ordered W0.25Mo0.75SeTe (P3m1), shear strain of +2.25% between the [1-100] and [11-20] directions | r2SCAN+D3(BJ) | ΔE vs. the undeformed cell: 2.249 meV atom⁻¹ | shear stress component: 1.399 GPa
EuIrCuZn (R3m) | DFT-LDA | net spin moment: 1.71 Bohr magnetons per atom
ZrS3 (P21/m), +1% [100] uniaxial strain | HSE06+D3 | cell parameter a: 5.175 Å | b: 3.616 Å | c: 9.146 Å | ρ: 3.662 g/cc | nearest-neighbor distance averaged over all atoms: 2.320 Å | minimum distance from Zr to its nearest neighbors: 2.593 Å [lab value: ZrS3 (P21/m): a = 5.111, b = 3.618, c = 8.973 Å (powder XRD at room temperature, on the paper's own axes); unstrained ZrS3 (P21/m): density 3.82 g/cm³]
TiN (P-62m), on the lattice of TiO | SevenNet-0 (machine-learned potential) | lowest zone-center optical phonon frequency (negative if imaginary): 99.84 1/cm
SrAg2S2 (P-3m1) | SCAN | mean atomic volume: 22.1 Å^3/atom
Si3C (P3m1) | GGA-PBEsol | bulk resistivity at room temperature: 57.5 μΩ-cm
CaNi4O8 (R-3m) | rev-vdW-DF2 | net spin moment: 0.14 Bohr magnetons per atom
AgInSe2 (P3m1) | MACE-MPA-0 (machine-learned potential) (remark: without LO-TO splitting) | highest phonon wavenumber at q = 0 (without LO–TO splitting): 203 1/cm [lab value: AgInSe2 (I-42d): highest zone-centre phonon 219 cm⁻¹ (single crystal, polarised far-infrared reflectivity at room temperature)]
SiO2 (C2221), +1.5% [001] uniaxial strain | HSE | calculated band gap: 7.45 eV [lab value: unstrained SiO2 (phase not stated): band gap 9.0 eV (300 K)]
Hf2SnSSe5 (Cm), +2% [010] uniaxial strain | PET-OMat-S+D3(BJ) (machine-learned potential) (remark: without LO-TO splitting) | highest phonon wavenumber at q = 0 (without LO–TO splitting): 285 1/cm
Ta6O (C2/m) | rVV10 | density of states N(E) averaged over approximately EF ± 0.2 eV: 0.527 states/eV per atom
RbSrH2F (P4/mmm) | HSE | mean atomic volume: 21.9 Å^3/atom
kesterite Cu2ZnSnSe4, (001) plane strained biaxially by -1% | GGA-PBEsol | mean atomic volume: 22.5 Å^3/atom [lab value: unstrained Cu2ZnSnSe4 (I-42m): volume 22.93 Å³/atom (diffraction)]
BaScCu2Si2 (P-3m1) | MACE-MPA-0 (machine-learned potential) | mean atomic volume: 20.6 Å^3/atom
Mn2RuC6As6 (P-31m) | r²SCAN | net spin moment: 0.67 Bohr magnetons per atom
ordered Zn0.5Cd0.5Se (Cmmm) | r2SCAN0 | mean atomic volume: 26.8 Å^3/atom
RbCu3Se2 (P-3m1) | DFT-LDA (remark: doubtful: it relaxed to a cell whose proportions differ from the given one's by over 8%) | me*: 0.49 m0
LaBiO2Te (I4mm), in the LaYO2Te lattice | r²SCAN | lowest zone-center optical phonon frequency (negative if imaginary): 53.43 1/cm
ordered In0.5Al0.5N (P3m1), -1.6% [1-100] uniaxial strain | r²SCAN | average lateral strain: 0.423 %
TaRhIrAl (Pmmm) | HSE | formation energy: -0.79 eV/atom
Mg3La3Sc3Cd2In (Imm2) | GGA-PBEsol | density of states N(E) averaged over approximately EF ± 0.4 eV: 1.000 states/eV per atom | highest Γ-point phonon frequency of the simulation cell: 221.2 1/cm | mixing enthalpy with respect to F-43m MgLaScIn and F-43m MgLaScCd: -0.164 meV atom⁻¹
CaHfIr (P4/nmm) | GGA-PBEsol | mean atomic volume: 23.8 Å^3/atom
Bi2O2Te (I4/mmm) | DFT-LDA | density of states N(E) averaged over approximately EF ± 0.2 eV: 0.056 states/eV per atom
MnCu (P4/mmm) | HISS | net spin moment: 0.00 Bohr magnetons per atom